DFT results

rock-salt LiCl | PBE (remark: without LO-TO splitting) | highest zone-center phonon frequency: 178 cm-1; vs experimental value: LiCl (Fm-3m): highest zone-centre phonon 201 cm⁻¹ (film, far-infrared transmission)